DFT results

When GeAs2Se4 (space group R-3m) is calculated with HSE06, the calculated minimum direct band gap is 0.68 eV and the calculated SOC-corrected band gap is 0.62 eV.
We ran r2SCAN+rVV10 on a (100) slab of K₂SnBi (space group Pbcm, orthorhombic) and found that its E_surf is 0.39 J/m2.
We ran r2SCAN on a (010) slab of double perovskite La₂MgTiO₆ (remark: with the H2O split) and found that its H₂O adsorption energy at a metal or metalloid cation site is -2.00 eV.
We ran r2SCAN+U on Zn₇Mo₆O₂₄ (space group P1̄, triclinic) and found that its net magnetic moment μ is 0.00 μB per atom.
We ran r2SCAN, against HSE06's band edges on substitutional Mg on the Sc site in Sr₂Sc₂O₅ (space group C2/m, monoclinic) and found that its donor ionization energy is 4.20 eV, its deepest defect transition level, from the nearer of the VBM and CBM is 1.06 eV and its defect acceptor level above the valence band edge is 1.06 eV.
We ran HSE06 on CaZn₂F₆ (space group P3̄1m, trigonal) and found that its calculated minimum direct band gap is 7.54 eV.
When ScSnO₂ (space group R3̄m, rhombohedral) is calculated with r2SCAN (remark: the crystal is unstable), the reaction energy for O₂ evolution is 3.62 eV per molecule.
We ran r2SCAN0 on Y8Si7O25(SO3) (space group Cm) and found that its calculated band-gap energy is 6.35 eV.
When MgHg₂Te₃ (space group P3m1, trigonal) is calculated with r2SCAN+rVV10, the modulus of rigidity is 13 GPa and the Young's modulus of elasticity is 36 GPa.
When GaAl₂N₃ (space group Cmc2₁, orthorhombic) is calculated with r2SCAN+rVV10, the calculated minimum direct band gap is 3.99 eV. When GaAl2N3 (alloy, P63mc) is measured, the band gap is 4.87 eV (film, optical transmittance and reflectance).
When AuThN (space group P4/nmm, tetragonal) is calculated with r2SCAN, the volume per atom is 20.3 Å³ per atom.
We ran r2SCAN on Pt7Sn8TcS8 (space group P1) and found that its volume per atom is 19.6 Å³ per atom.